{"compound": "β-AlGaO₃", "method": "DFT-r2SCAN", "calculated electronic band gap [eV]": 3.81, "measured": "AlGaO3 (alloy, R-3c): band gap 6.45 eV (film, XPS energy-loss onset)"}
{"compound": "AuSn", "space_group": "Cmcm, No. 63", "system": "neutral point defect V_Sn, biaxial ε∥ = -1.5% on (112̄0), 32 atoms/cell", "method": "DFT-PBEsol", "electronic density of states near the Fermi level (within about 0.4 eV) [states/eV per atom]": 0.371}
{"compound": "KCrAs₂S₇", "space_group": "C2, No. 5", "method": "MACE-MPA-0 (machine-learned potential)", "V/N [Å3/atom]": 26.4}
{"compound": "zincblende magnesium selenide", "method": "DFT-PBE", "mean electronic dielectric constant ε∞": 4.646, "n_avg (long-wavelength limit, mean over directions)": 2.155, "refractive index difference ne − no": 0.000, "measured": "MgSe (phase not stated): refractive index 2.42 (at 589 nm); MgSe (rock-salt, Fm-3m): electronic permittivity 5.95"}
{"compound": "HfZrSi2O8", "space_group": "I-4m2", "system": "Ga substituting for Si (site 2 of 2), 16.7% Ga", "method": "WC", "remark": "doubtful: the moment doesn't fit the electron count, so bands are partly filled on this k-mesh", "net magnetic moment of the simulation cell (spin only) [μ_B]": 0.747, "highest spin magnetic moment among all atomic sites [μ_B]": 0.074}
{"compound": "MgCdO₂", "space_group": "P4̄m2, No. 115", "method": "DFT-PBEsol", "length of lattice vector a [angstrom]": 3.383, "unit-cell edge length c [angstrom]": 4.868}
{"compound": "α-quartz beryllium fluoride", "system": "point defect Li_Be, 16.7% Li doping", "method": "DFT-PBE", "length of lattice vector a [angstrom]": 4.863, "unit-cell edge length c [angstrom]": 5.863, "average bond length at the dopant site (4 nearest neighbors) [angstrom]": 1.861, "relative change in mean atomic volume [%]": 11.72}
{"compound": "Ta₂NbRu₃", "space_group": "P4/mmm, No. 123", "method": "PET-OMat-S (machine-learned potential)", "heat of formation [eV atom⁻¹]": -0.28}
{"compound": "r-boron nitride", "system": "atomically thin sheet, thickness of 3 layers", "method": "DFT (LDA)", "remark": "doubtful", "VBM depth below vacuum [eV]": 6.28}
{"compound": "BaSrMoO₄", "space_group": "I4mm, No. 107", "method": "PBEsol+U", "electronic density of states near the Fermi level (within about 0.4 eV) [states/eV per atom]": 0.379}
{"compound": "alpha-titanium monoxide", "space_group": "C2/m, No. 12", "system": "(100) facet, 12.3 Å slab", "method": "WC", "calculated electronic band gap [eV]": 0.00}
{"compound": "Si₃C₅", "space_group": "P4̄3m, No. 215", "system": "point defect Ge_C (next to 1 C), 1 out of 40", "method": "HSE06@PBE", "calculated largest energy gap near the Fermi level [eV]": 1.562, "calculated energy separation between the highest filled and lowest empty states [eV]": 1.562}
{"compound": "ScSbTe₃", "space_group": "P2/m, No. 10", "method": "PBE+D3(BJ)", "density [g/cm^3]": 6.036, "avg. NN distance rNN [angstrom]": 2.913, "length of lattice vector a [angstrom]": 7.255, "cell length b [angstrom]": 4.140, "unit-cell edge length c [angstrom]": 10.37, "conventional unit cell angle β [deg]": 103.9}
{"compound": "Li₉PN₂", "space_group": "R3̄m, No. 166", "method": "optB88-vdW", "orientationally averaged effective hole mass (harmonic average) [m_e]": 1.119}
{"compound": "MoAg", "space_group": "P2₁/m, No. 11", "system": "(010) facet, 10.2 Å slab", "method": "DFT-PBEsol", "surface energy per unit area [J/m2]": 2.08}
{"compound": "PbGe3", "space_group": "P-4m2", "system": "neutral Ge vacancy (next to 4 Ge), 32-atom cell, Ge-rich", "method": "PBE+rVV10L", "remark": "doubtful: it includes the strain energy of another functional's geometry", "defect formation enthalpy ΔHf [eV]": 1.29}